{"formula": "SrAl2HfO6", "sg": "Imm2, no. 44", "case": "-1.5% uniaxial strain along [100]", "xc": "GGA-PBE", "longest distance from Sr to its first shell of neighbours [Å]": 2.507, "mean transverse strain [%]": 0.330}
{"formula": "cubic potassium hexachlorostannate", "sg": "Fm-3m, no. 225", "xc": "HSE", "calculated band gap [eV]": 3.73}
{"formula": "ordered ZnSi0.5Ge0.5N2", "sg": "Pc, no. 7", "case": "-1% biaxial strain in the (001) plane", "xc": "GGA-PBEsol", "longest distance from Zn to its first shell of neighbours [Å]": 2.046, "strain normal to the (001) plane [%]": 0.742}
{"formula": "Li2SrSnS4", "sg": "I-42m, no. 121", "case": "at 1 GPa", "xc": "r²SCAN", "lowest optical phonon at the zone centre (negative if imaginary) [cm⁻¹]": 101.8, "mean electronic relative permittivity": 4.723, "long-wavelength refractive index (mean over directions)": 2.173, "birefringence (extraordinary less ordinary index)": -0.031}
{"formula": "PX-phase PTO", "xc": "HSE", "calculated smallest direct gap [eV]": 3.500}
{"formula": "ordered Cd0.625Hg0.375Te", "sg": "Pm, no. 6", "case": "Pm order with 54% unlike pairs", "xc": "Stillinger-Weber (force field)", "energy relative to the Pm order with 33% unlike pairs [meV/atom]": -0.011}
{"formula": "Mg3Cd4SeTe6", "sg": "Cm", "case": "-1% biaxial strain in the (001) plane", "xc": "HSE06@PBE", "calculated smallest direct gap [eV]": 2.014}
{"formula": "In7AlP6Sb2", "sg": "Pm", "xc": "PET-OMat-S (machine-learned potential)", "bulk modulus [GPa]": 52}
{"formula": "lithium gallate", "sg": "P3m1, no. 156", "xc": "HSE06@PBE", "calculated smallest direct gap [eV]": 2.350, "experiment": "LiGaO2 (Pna21): band gap 5.6 eV (powder, optical band gap)"}
{"formula": "PdSn4", "sg": "Ccce, no. 68", "xc": "r²SCAN", "lattice constant a [Å]": 6.467, "lattice constant b [Å]": 11.61, "lattice constant c [Å]": 6.447, "density [g/cm³]": 7.978, "mean distance to the nearest neighbour [Å]": 2.805, "shortest distance from Sn to its first shell of neighbours [Å]": 2.805, "experiment": "a = 6.442, b = 11.445, c = 6.389 Å (on the paper's own axes)"}
{"formula": "ordered Cs0.5Rb0.5BaI3", "sg": "P4/mmm, no. 123", "case": "at 2 GPa", "xc": "GGA-PBEsol", "remark": "doubtful", "hole mass (harmonic mean over directions) [m_e]": 1.318}
{"formula": "ordered Si0.5Sn0.5", "sg": "R-3m, no. 166", "case": "+1% biaxial strain in the (11-20) plane", "xc": "GGA-PBEsol", "lattice constant c [Å]": 20.91, "density [g/cm³]": 4.471, "mean distance to the nearest neighbour [Å]": 2.481, "shortest distance from Si to its first shell of neighbours [Å]": 2.357, "longest distance from Si to its first shell of neighbours [Å]": 2.615, "strain normal to the (11-20) plane [%]": -0.526}
{"formula": "ordered HfSi0.5Ge0.5", "sg": "Pmmm, no. 47", "xc": "GGA-PBE", "remark": "doubtful: it includes the strain energy of another functional's geometry", "formation energy [eV/atom]": -0.44}
{"formula": "zinc-blende ZnS", "sg": "F-43m, no. 216", "case": "+0.5% biaxial strain in the (111) plane", "xc": "GGA-PBEsol", "energy relative to the unstrained cell [meV/atom]": 0.429, "mean in-plane stress, positive in tension [GPa]": 0.790}
{"formula": "RbLaCuO3", "sg": "Imm2, no. 44", "case": "at 2 GPa", "xc": "GGA-PBE", "calculated band gap [eV]": 0.00}
{"formula": "HfTa3C4", "sg": "Pm-3m", "xc": "GGA-PBEsol", "bulk modulus [GPa]": 322}
{"formula": "CuBiF4", "sg": "R-3m, no. 166", "xc": "GGA-PBE", "remark": "doubtful", "hole mass (harmonic mean over directions) [m_e]": 7.153}
{"formula": "L12 Fe3Pd", "sg": "Pm-3m, no. 221", "xc": "GGA-PBEsol", "remark": "without LO-TO splitting", "highest zone-center phonon frequency [cm-1]": 290}
{"formula": "rock-salt InN", "sg": "Fm-3m", "case": "started as rocksalt", "xc": "SCAN", "energy relative to the zinc blende structure [meV/atom]": 174.7}
{"formula": "perovskite cesium cadmium fluoride", "case": "-1.6% biaxial strain in the (001) plane", "xc": "LDA", "calculated smallest direct gap [eV]": 4.620}
{"formula": "Y2InN3", "sg": "I4/mmm, no. 139", "xc": "LDA", "calculated smallest direct gap [eV]": 0.602}
{"formula": "Sn2GeSi3N8", "sg": "C2", "case": "+1.6% biaxial strain in the (001) plane, other dimensions held", "xc": "GGA-PBE", "mean distance to the nearest neighbour [Å]": 1.819, "shortest distance from N to its first shell of neighbours [Å]": 1.753, "longest distance from N to its first shell of neighbours [Å]": 2.070}
{"formula": "ordered BaZr0.5Ti0.5O3", "sg": "P4/mmm, no. 123", "case": "started as Pmm2", "xc": "GGA-PBE", "volume [Å³/atom]": 14.1}
{"formula": "Pt3Ni3Pb2", "sg": "P-4m2, no. 115", "xc": "PET-OMat-S (machine-learned potential)", "lowest optical phonon at the zone centre (negative if imaginary) [cm⁻¹]": 53.49}
{"formula": "RbCl", "sg": "Pm-3m", "case": "+1% biaxial strain in the (110) plane, other dimensions held", "xc": "GGA-PBE", "mean electron effective mass [m_e]": 0.37, "experiment": "unstrained RbCl (phase not stated): electron mass 1.03 m_e (polaron mass, at 5 K or lower, cyclotron resonance)"}
{"formula": "3C-silicon carbide", "sg": "F-43m, no. 216", "xc": "optB88-vdW", "remark": "without LO-TO splitting", "highest zone-center phonon frequency [cm-1]": 779, "experiment": "highest zone-centre phonon 797.5 cm⁻¹ (3C (zinc blende), 292 K, FTIR reflectance)"}
{"formula": "RuCoCu4Al6", "sg": "P2/m", "case": "at 1.5 GPa", "xc": "GGA-PBEsol", "lattice constant a [Å]": 4.877, "lattice constant b [Å]": 4.688, "lattice constant c [Å]": 7.029, "density [g/cm³]": 5.956, "mean distance to the nearest neighbour [Å]": 2.467, "shortest distance from Al to its first shell of neighbours [Å]": 2.361}
{"formula": "Ru4Pt2NiAl7", "sg": "P4mm", "case": "+1.2% uniaxial strain along [110]", "xc": "LDA", "density of states within about 0.4 eV of the Fermi level [states/eV per atom]": 0.449}
{"formula": "ordered CdS0.5Se0.5", "sg": "Cm, no. 8", "case": "Cm order with 56% unlike pairs", "xc": "PET-OMAD-S (machine-learned potential)", "formation energy [eV/atom]": -0.60}
{"formula": "Cd2HgTe3", "sg": "C222, no. 21", "case": "+3% biaxial strain in the (001) plane, other dimensions held", "xc": "GGA-PBE", "calculated band gap [eV]": 0.00}
{"formula": "Sr2ZnTeO6", "sg": "C2/m", "case": "+1.5% biaxial strain in the (001) plane", "xc": "GGA-PBEsol", "mean electron effective mass [m_e]": 0.37}
{"formula": "Ti2MnFe", "sg": "P4/mmm, no. 123", "case": "+1.5% biaxial strain in the (001) plane", "xc": "PBE+D2", "net magnetic moment [μB/atom]": 0.14}